Calculations on ZnPbSSe in R3m with PBEsol0 yield a calculated band gap of 2.31 eV.

With LDA, we obtain for SnPdCuAu in P3m1 a calculated band gap of 0.00 eV.

Calculations on CdSn2O3 in Cmme with LDA yield a calculated band gap of 0.00 eV.

With GW (G0W0@PBE), we obtain for B3As2Sb in P3m1 a calculated band gap of 1.13 eV.

Calculations on GaInO3 in Cm (uniaxial strain ε = +1% along [010]) with HSEsol yield a calculated band gap of 2.70 eV. In experiments on unstrained GaInO3 (β-Ga2O3 type, C2/m), the band gap is 3.3 eV (approximate).

Calculations on WSeTe in P3m1 with LDA yield a calculated band gap of 0.56 eV.

Calculations on RuNiAl2 in P4/mmm with LDA yield a calculated band gap of 0.00 eV.

With revPBE+D3(BJ), we obtain for ZnAg in P4/mmm (initial space group P4/mmm) a calculated band gap of 0.00 eV. In the lab, ZnAg (phase not stated) shows a band gap of 0 eV (metallic, no gap).

With HSE06, we obtain for beta-BiI in C2/m a calculated band gap of 1.23 eV. As measured, BiI (C2/m) has a band gap of 0.09 eV (ARPES).

Calculations on ScNbSi2 in Pmc21 (-1% biaxial strain in the (001) plane) with LDA yield a calculated band gap of 0.00 eV.

Calculations on NbNaS2 in P63/mmc (biaxially strained by -2.25% in the (0001) plane) with r²SCAN yield a calculated band gap of 0.84 eV.

With LDA, we obtain for B2NSb in R3m a calculated band gap of 0.00 eV.